DFT results

Calculations on NaGeVSiO6 (space group C2) with r2SCAN+U yield a density of 4.03 g/cm³.
With r2SCAN+rVV10, we obtain for gallium oxide chloride (GaOCl) (space group Cmcm) a volume of 16.8 Å³/atom.
Calculations on BeMg2H6 (space group P-1) with r²SCAN yield a magnetic moment of 0.00 μB/atom.
With r²SCAN, we obtain for LaMnO(BO3) (space group Pnma) a formation energy of -2.86 eV/atom.
Calculations on Ag2ZnGeS4 (space group I-42m) with DD-RSH-CAM with spin-orbit coupling yield a calculated excess of the least direct gap over the band gap by DD-RSH-CAM of 0.00 eV.
Calculations on NiMnAs (space group Pnma) with r2SCAN+rVV10 yield a density of 7.63 g/cm³, a cohesive energy of 4.22 eV/atom and a states at Fermi level of 0.246 per eV per atom.
With r2SCAN+rVV10, we obtain for PtCu2Cl6 (space group Pnnm) a largest atomic moment of 0.56 μB, a magnetisation of 0.00 T and a lead of parallel spins over the best other order of -7 meV per magnetic atom.
With HSE, we obtain for Pb2CuReO6 (space group P-1) a calculated band gap of 2.82 eV.
Calculations on TbGaF6 (space group Imma) with GGA-PBE yield a volume of 21.3 Å³/atom.
Calculations on CdNaRbO2 (space group C2/c) with HSE yield a calculated band gap of 2.57 eV.
Calculations on Bi4MgLa2 (space group P-4m2) with r²SCAN yield a bulk modulus of 47 GPa.
With PBE against the same mixture, we obtain for ordered K0.2Li0.8Br (space group P21) (compare: mixture) an energy in PBE above the mixture of its competing phases of -4 meV per atom.
Calculations on mercury diiodide (HgI2) (space group Cmc21) with r2SCAN+D4 yield a volume of 41.0 Å³/atom. In experiments on it, the volume is 40.75 Å³/atom (diffraction).
With HSE, we obtain for HgCuSi3As5 (space group P1) a calculated least direct gap of 1.09 eV.
Calculations on In5CoCe (space group P4/mmm) with GGA-PBE yield a bulk modulus of 66 GPa. In experiments on it, the bulk modulus is 78.2 GPa (tetragonal HoCoGa5 type, powder, 295 K, high-pressure x-ray diffraction).
Calculations on sodium zinc antimonide (NaZnSb) (space group P4/nmm) with r2SCAN+rVV10 yield a bulk modulus of 36 GPa.